Calculated properties

PET-OMat-S (machine-learned potential) predicts that the (010) surface of TiCo3Al2 (space group Cmmm) (6.1 Å film) has a surface formation energy of 2.1 J m⁻².
AM05 predicts that MgAlInTe4 (space group Ama2) has a calculated E_gap of 1.0 eV.
WC predicts that HfPd9Zn2 (space group P4/mmm) has a density of electronic states g(E) within roughly 0.4 eV on either side of the Fermi level of 0.798 states/eV per atom.
PBEsol gives the (11-20) RuCo2Ni surface (space group R3m) (6.3 Å thick film) a density of electronic states g(E) within roughly 0.2 eV on either side of the Fermi level of 1.352 states/eV per atom, a spin polarization around the Fermi energy of -36.17 % and a maximum spin magnetic moment on a single atom of 1.871 Bohr magnetons.
PBEsol predicts that Ta2SnSe4 (space group Imm2) has a density of electronic states g(E) within roughly 0.2 eV on either side of the Fermi level of 0.316 states/eV per atom, a shear modulus (VRH average) of 34.38 GPa, an isotropic Young's modulus in the Voigt–Reuss–Hill (VRH) scheme of 85.62 GPa, an isotropic Poisson ratio (VRH) of 0.245, a longitudinal acoustic velocity (polycrystalline average) of 3.509 km s⁻¹ and a transverse sound velocity v_t of the polycrystalline aggregate of 2.039 km s⁻¹.
r²SCAN gives the V_Sr^× defect (site 1 of 2) in Sr3Fe2SnO9 (space group P-3) (cell size N_atoms = 45) a density of electronic states g(E) within roughly 0.4 eV on either side of the Fermi level of 0.200 states/eV per atom, a spin polarization around the Fermi energy of 31.30 %, a net spin magnetization integrated over the cell of 22.02 Bohr magnetons and a maximum spin magnetic moment on a single atom of 3.140 Bohr magnetons.
HSE12 gives the (100) YTaAl surface (space group P4/nmm) (4.1 Å thick film) (remark: doubtful: it includes the strain energy of another functional's geometry) a surface formation energy of 1.7 J m⁻².
PBEsol predicts that the V_Fr^× defect in FrNa2P (space group Pmmn) (cell size N_atoms = 32) (remark: doubtful: the moment doesn't fit the electron count, so bands are partly filled on this k-mesh) has a net spin magnetization integrated over the cell of 0.852 Bohr magnetons and a maximum spin magnetic moment on a single atom of 0.116 Bohr magnetons.
PBEsol+DMFT predicts that the (110) Fe2Si surface (space group P4/mmm) (7.8 Å thick film) has a largest long-lived d-shell local moment in the paramagnetic state of 2.412 Bohr magnetons and a maximum equal-time d-shell moment of 2.681 Bohr magnetons.
HSE06+D3(BJ) gives the v_H^× defect in VTe2H (space group R3m) (28-atom supercell, elemental reference states) (remark: doubtful: it includes the strain energy of another functional's geometry) a formation energy of 0.0 eV.
r²SCAN gives the Li_i^× defect in Ga2Al4AsSb5 (space group Pmm2) (cell size N_atoms = 24) a greatest distance moved by any host atom of 0.129 Å.
HSEsol gives Mn3Fe6Si2Ge (space group Immm) (remark: doubtful: the cell isn't fully relaxed) a density of electronic states g(E) within roughly 0.4 eV on either side of the Fermi level of 0.346 states/eV per atom, a spin polarization around the Fermi energy of -30.53 % and a maximum spin magnetic moment on a single atom of 3.794 Bohr magnetons.
PBEsol gives Fe2Pt2Ni5 (space group C2/m) a density of electronic states g(E) within roughly 0.2 eV on either side of the Fermi level of 1.106 states/eV per atom, a spin polarization around the Fermi energy of -66.76 % and a maximum spin magnetic moment on a single atom of 2.776 Bohr magnetons.
r²SCAN gives K2FeC4O4 (space group Fddd) a unit-cell edge length a of 5.539 Å, a length of lattice vector b of 11.51 Å and a unit-cell edge length c of 22.95 Å. Measurements on it find a = 5.543, b = 11.557, c = 23.072 Å (diffraction, on the paper's own axes).
HSE06 gives the Cu_Ag defect in CsAgF3 (space group C2/m) (1 in every 6 substituted) (remark: doubtful: the cell isn't fully relaxed) a density of electronic states g(E) within roughly 0.4 eV on either side of the Fermi level of 0.000 states/eV per atom, a net spin magnetization integrated over the cell of 2 Bohr magnetons and a maximum spin magnetic moment on a single atom of 0.805 Bohr magnetons.
PBEsol predicts that TiAu4 (space group I4/m) has a shear modulus (VRH average) of 50.78 GPa, an isotropic Young's modulus in the Voigt–Reuss–Hill (VRH) scheme of 139.1 GPa, an elastic modulus C11 of 226.6 GPa, an elastic modulus C12 of 142.2 GPa, an elastic modulus C13 of 163.9 GPa and an elastic modulus C33 of 213.3 GPa.